Q: What does r2SCAN give for monoclinic tungsten diphosphide (+3% strain applied along the [100] axis) (remark: without LO-TO splitting)?
A: The ω_max(Γ) is 449 cm⁻¹.
Experimentally, unstrained WP2 (C2/m) has a highest zone-centre phonon of 508 cm⁻¹ (single crystal, Raman scattering).

Task: estimate the SevenNet-l3i5 (machine-learned potential) result for TiGa2Al (I-4m2) (remark: without LO-TO splitting).
Answer: ω_max(Γ) 269 cm⁻¹

Q: What does HISS give for Cu3Au-type Pt3Cd (remark: doubtful: differences from other cells or methods may come from unequal k-meshes, smearings or other settings; without LO-TO splitting)?
A: The ω_max(Γ) is 195 cm⁻¹.

Task: estimate the PBEsol result for AuGeTe4 (C2/m) (biaxially strained by -2.4% in the (010) plane) (remark: without LO-TO splitting).
Answer: ω_max(Γ) 167 cm⁻¹

Q: What does LDA give for K2NaNbSe4 (I-42m) (remark: without LO-TO splitting)?
A: The ω_max(Γ) is 308 cm⁻¹.

Q: What does SevenNet-l3i5 (machine-learned potential) give for BeZn4S3Te2 (R3m) (remark: without LO-TO splitting)?
A: The ω_max(Γ) is 424 cm⁻¹.

Q: What does PBEsol give for MgZn3S4 (Pm) (remark: without LO-TO splitting)?
A: The ω_max(Γ) is 367 cm⁻¹.

Q: What does rVV10 give for HfSeTe (P3m1) (at p = 1.5 GPa) (remark: without LO-TO splitting)?
A: The ω_max(Γ) is 197 cm⁻¹.